Q: What does DFT (PBE) give for trigonal AlIn$_2$P$_3$ (P3m1, no. 156)?
A: The volume is 24.4 Å³/atom.

Q: What does DFT (PBEsol) give for simple cubic arsenic?
A: The volume is 19.6 Å³/atom.
When As (R-3m) is measured, the volume is 21.33 Å³/atom (78 K, diffraction).